DFT results

## IrO2 [R-3m]
MS-B86bl results
density of states within about 0.2 eV of the Fermi level: 0.843 states/eV per atom
mean Fermi velocity: 2.408 10⁵ m/s

## Zn2Mg2Se3Te [P3m1]
PET-OMat-S (machine-learned potential) results
bulk modulus: 45 GPa

## FeBa3Sb2O6 [P-3m1]
r²SCAN results
net magnetic moment: 0.35 μB per atom

## MoTaN [P4/nmm]
PBEsol results
volume: 12.2 Å³ per atom
experimental value: volume 12.34 Å³/atom (diffraction)

## Na2SnMoN4 [I-4]
r²SCAN results
calculated band gap: 1.91 eV

## AlMn2 [P-62m]
PBEsol results
net magnetic moment: 0.93 μB per atom

## CoCsS2 [R3m]
PBEsol results
formation energy: -0.66 eV per atom

## Pd4Au4Ge [I4/mmm]
HSE12s results
density of states within about 0.2 eV of the Fermi level: 0.279 states/eV per atom

## CI2Se4 [Pna21], at 4 GPa
LDA results
calculated smallest direct gap: 1.149 eV

## RaSr4O5 [C2/m]
PBEsol results
hole mass (harmonic mean over directions): 1.843 m_e

## BiCaO2Br [C2/m]
MACE-MPA-0 (machine-learned potential) results
volume: 20.0 Å³ per atom

## ZnCoRhTa [F-43m], (110) biaxial strain, ε∥ = +3.6%, ε⊥ = 0
TM results
net magnetic moment: 0.25 μB per atom

## SnGd3N [Pm-3m]
optPBE-vdW results
density of states within about 0.2 eV of the Fermi level: 1.152 states/eV per atom
spin polarisation near the Fermi level: -52.36 %
largest spin moment on one atom: 6.771 μB

## Al5Cr2V2 [Immm], ε_biax = -1% in the (001) plane
rVV10 results
density of states within about 0.2 eV of the Fermi level: 0.811 states/eV per atom
spin polarisation near the Fermi level: 4.11 %
largest spin moment on one atom: 1.036 μB
energy relative to the unstrained cell: 2.428 meV/atom
mean in-plane stress, positive in tension: -2.840 GPa

## HgZnSb [P6_3mc]
r²SCAN results
calculated band gap: 0.00 eV

## FeLiCsS2 [Cmme], moments aligned ↑↑↓
PBEsol results
net magnetic moment: 0.27 μB per atom